Simulation summary

GGA-PBE run on Co2AgPd (P-6m2), 1 + 1 superlattice finished: V/N = 13.9 Å³/atom
MACE-MPA-0 (machine-learned potential) run on K2SeBr3Cl3 (R3m), 1 + 1 superlattice finished: V/N = 32.4 Å³/atom
PET-OMAD-S (machine-learned potential) run on wurtzite gallium mononitride (No. 186) finished: V/N = 11.4 Å³/atom [experiment: volume 11.52 Å³/atom (diffraction)]
GGA-PBE run on SbAlNAs (No. 156) finished: V/N = 21.2 Å³/atom
r²SCAN run on Ga3AlP2Sb2 (No. 8) finished: V/N = 24.4 Å³/atom
GFN1-xTB (tight binding) run on Sn6SiGe (No. 115), superlattice with a 2 + 2 repeat finished: V/N = 30.8 Å³/atom
GGA-PBE run on ScAlIn2N4 (P2/m), 1 + 1 superlattice finished: V/N = 11.5 Å³/atom
PET-MAD-S 1.6 (machine-learned potential) run on GaAlAsP (No. 160), superlattice with a 4 + 4 repeat finished: V/N = 21.6 Å³/atom
GGA-PBEsol run on Zn4S2TeSe (No. 115), superlattice with a 2 + 2 repeat finished: V/N = 22.0 Å³/atom
PET-OMat-S (machine-learned potential) run on NbWGe2Si2 (Cmmm) finished: V/N = 15.1 Å³/atom
GGA-PBEsol run on TaInS2 (No. 187) finished: V/N = 20.3 Å³/atom
PET-OMat-S (machine-learned potential) run on CrFeC2 (No. 187) finished: V/N = 9.5 Å³/atom